r²SCAN+SOC gives In4AlN2Sb3 [R3m] (on the lattice of In4AlN2As3) a calculated band gap of 0.00 eV.

HSE06 gives tetragonal SrPtGe$_{3}$ [I4mm] (uniaxial [001] strain of +1.2%) (remark: without LO-TO splitting) a highest zone-center phonon frequency of 219 cm-1.

GFN1-xTB (tight binding) gives trigonal In$_{4}$P$_{3}$As [P3m1] (uniaxial [0001] strain of +0.8%) an energy relative to the unstrained cell of 0.486 meV/atom and a uniaxial stress, positive in tension of 0.739 GPa.

PET-OMAD-S (machine-learned potential) gives Sc2AuIn [P4/mmm] (at 1 GPa) a lowest optical phonon at the zone centre (negative if imaginary) of 75.61 cm⁻¹.

PBEsol predicts that tetragonal Pd$_{2}$PtAu [P4/mmm] has a volume of 15.2 Å³/atom.

HSE03+SOC predicts that rhombohedral Ti$_{6}$NbMoC$_{4}$ [R3m] has a density of states within about 0.4 eV of the Fermi level of 0.549 states/eV per atom.

HSE06 gives hexagonal InZrAg [P6$_{3}$/mmc] a formation energy of -0.23 eV/atom.

PBEsol predicts that orthorhombic Ta$_{4}$W$_{3}$Al [Pmmm] has a bulk modulus of 235 GPa.

HSE06 gives rhombohedral Sc$_{2}$RuCo$_{3}$ [R$\bar{3}$m] a net magnetic moment of 0.89 μB/atom.

PBEsol predicts that orthorhombic ScGaN$_{2}$ [Pmm2] (using the ScInN$_{2}$ cell parameters) has a mean distance to the nearest neighbour of 2.197 Å and a mean distance from the Ga site to its 6 nearest neighbours of 2.269 Å.

HSE06 gives tetragonal BaZrN$_{2}$ [P4/nmm] (at p = 4 GPa) a calculated smallest direct gap of 2.022 eV. Experimentally, BaZrN2 (P4/nmm) at ambient pressure has a smallest direct gap of 1.99 eV (298 K, diffuse reflectance).

MACE-MPA-0 (machine-learned potential) gives tetragonal Cs$_{2}$CdZrO$_{4}$ [I$\bar{4}$] (remark: without LO-TO splitting) a highest zone-center phonon frequency of 715 cm-1.